First-principles data

HSE06 hybrid DFT predicts that AlRhF6 [R-3] (remark: doubtful: it includes the strain energy of another functional's geometry) has a ΔH_mix relative to RhF3 (R-3c) and AlF3 (R-3c) of 26.75 meV atom⁻¹.
EAM (force field) predicts that TiFe2Co2Au [Imm2] (biaxial ε∥ = +1%, (001) plane) (remark: without LO-TO splitting) has a highest optical phonon frequency at Γ of 411 cm-1.
DFT-LDA predicts that GaAl2As3 [P3m1] has a theoretical smallest direct gap of 1.095 eV.
rev-vdW-DF2 predicts that BaPt3Ag2 [P6/mmm] (in the BaPt3Cu2 lattice) has an electronic density of states near the Fermi level (within about 0.2 eV) of 0.523 states/eV per atom.
HSE06+D3 gives Ne (neon) [Pm-3n] (remark: doubtful: two programs disagree under rVV10) a cell volume per atom of 19 Å³/atom.
r2SCAN meta-GGA gives Ba2SnO4 (barium orthostannate) [Pbam] (in the Ba2PtO4 lattice) a lowest Γ-point phonon frequency excluding acoustic modes (imaginary reported as negative) of 66.60 cm-1.
r2SCAN meta-GGA predicts that Ta5Rh2 [I4/mmm] has a ΔEf of -0.3 eV/atom.
HISS gives Ga5P3Sb2 [R3m] (-0.8% uniaxial strain along [11-20]) a cell volume per atom of 23 Å³/atom.
When unstrained BAs (cubic (zinc blende), F-43m) is measured, the band gap is 1.82 eV (single crystal, 300 K, UV-visible absorption). GGA-PBEsol gives cubic boron arsenide [F-43m] (uniaxial [001] strain of -2%) a theoretical band-gap energy of 0.7 eV.
r2SCAN meta-GGA predicts that Ta2TiVN4 [P4mm] has a cell volume per atom of 10 Å³/atom.
HSE06 hybrid DFT gives RaSrBr4 [R-3m] a cell volume per atom of 38 Å³/atom.
TM predicts that ScInCdAl [Pmmm] (remark: doubtful) has an average Fermi velocity of 7.431 10⁵ m/s.
r2SCAN meta-GGA gives SrCuIn3 [I4mm] a D_calc of 6.619 g cm⁻³, a mean nearest-neighbour distance of 2.793 Å, a cell length a of 4.578 Å, a length of lattice vector c of 11.87 Å and a mean Sr-site bond distance (CN = 16) of 3.617 Å.
r2SCAN meta-GGA gives PdNiSi4 [R-3m] a basal-plane ρe-ph at 300 K of 19.61 μΩ·cm, a 300 K lattice-scattering resistivity along c of 22.69 μΩ·cm, an electron-phonon coupling strength λ of 0.524 and an electron mean free path at 300 K of 7.069 nm.
GGA-PBEsol gives La6P2SeS3 [C2] a ΔEf of -2.0 eV/atom.
PET-MAD-S 1.6 (machine-learned potential) predicts that KRb3Tl2I6 [C2] has a cell volume per atom of 47 Å³/atom.
PET-OMAD-S+D3(BJ) (machine-learned potential) predicts that Ga2Al4Sb3As3 [Pmm2] (remark: without LO-TO splitting) has a highest optical phonon frequency at Γ of 363 cm-1.
HISS+SOC gives YTi2Rh3 [P4/mmm] (remark: doubtful) an electronic density of states near the Fermi level (within about 0.2 eV) of 0.218 states/eV per atom.
HSE06+BSE predicts that RbBrF2 [R-3m] (in the KBrF2 lattice) has a binding energy of the lowest Q = 0 exciton of 3.388 eV and an optical gap (lowest bright exciton) of 3.691 eV.
As measured, unstrained Bi2Te2Se (ordered tetradymite, quintuple layers Te-Bi-Se-Bi-Te, R-3m) has a highest zone-centre phonon of 154.6 cm⁻¹ (single crystal, 10 K, Raman scattering). PET-OMat-S+D3(BJ) (machine-learned potential) predicts that kawazulite (Bi2Te2Se) (uniaxial [1-100] strain of +1.5%) (remark: without LO-TO splitting) has a highest optical phonon frequency at Γ of 151 cm-1.
BEEF-vdW gives RuPdZnGa [Pmmm] an electronic density of states near the Fermi level (within about 0.2 eV) of 0.407 states/eV per atom, an average Fermi velocity of 4.788 10⁵ m/s, a ħω_p (directional average) of 4.803 eV and an orientation-averaged ρλ product of 13.29 10⁻¹⁶ Ω m².
r2SCAN meta-GGA predicts that WPd2 [Immm] (biaxial ε∥ = +3%, (001) plane) has a cell length a of 2.835 Å, a unit-cell edge length b of 4.057 Å, a length of lattice vector c of 8.050 Å, a D_calc of 14.23 g cm⁻³, a mean nearest-neighbour distance of 2.683 Å and a shortest Pd nearest-neighbour distance of 2.683 Å.
r²SCAN+rVV10 gives NbVMoO8 [Cm] (remark: doubtful: it includes the strain energy of another functional's geometry) a ΔEf of -2.5 eV/atom.
GGA-PBEsol predicts that In7Zn2 [P-31m] (in the In7Pb2 lattice) has a lowest Γ-point phonon frequency excluding acoustic modes (imaginary reported as negative) of -26.30 cm-1.
r2SCAN meta-GGA gives LaCuSi3 [I4mm] a ΔEf of -0.4 eV/atom.
optB88-vdW predicts that Ti3Nb3Ir2 [Pmm2] has a theoretical band-gap energy of 0.0 eV.
GGA-PBEsol gives SrTiSb [I4/mmm] (biaxial ε∥ = +0.5%, (110) plane) a cell volume per atom of 27 Å³/atom.
HSE06 hybrid DFT predicts that NaLaVO4 [P4/nmm] (-2.25% uniaxial strain along [001], other dimensions held) (remark: not the ground state) has a largest on-site spin moment of 0.765 μB, an energy relative to the unstrained structure of 3.338 meV atom⁻¹ and a stress along the uniaxial loading direction (positive for tension) of -3.843 GPa.
GGA-PBEsol gives Hf4NbMoC6 [C2/m] a ΔEf of -0.8 eV/atom.
GGA-PBEsol gives MgYCuGa [F-43m] an elastic Debye temperature θD of 325.9 K.
r2SCAN meta-GGA predicts that PbSn3Se4 [Cmmm] has a cell volume per atom of 28 Å³/atom.
HSE06 hybrid DFT gives MoMnFeAl [P4mm] ((100) in-plane biaxial strain of +3.6%, no out-of-plane cell relaxation) (remark: without LO-TO splitting) a highest optical phonon frequency at Γ of 341 cm-1.